First-principles data

Ti2SnO6 [C2, #5] (+2% (001) biaxial strain) was studied in PBEsol, where its V/N equals 19.4 Å^3/atom. Within PW91, Zr2CAl MAX phase [P63/mmc, #194] is found to have a V/N of 17.5 Å^3/atom. Within PBEsol, Cs2AuPCl6 [P4/mmm, #123] is found to have a V/N of 26.5 Å^3/atom. Within PET-OMat-S (machine-learned potential), Cu2S [P43212] (+0.5% uniaxial strain along [110]) is found to have a V/N of 14.8 Å^3/atom. Experiment gives unstrained Cu2S (P43212) a volume of 15.02 Å³/atom (diffraction).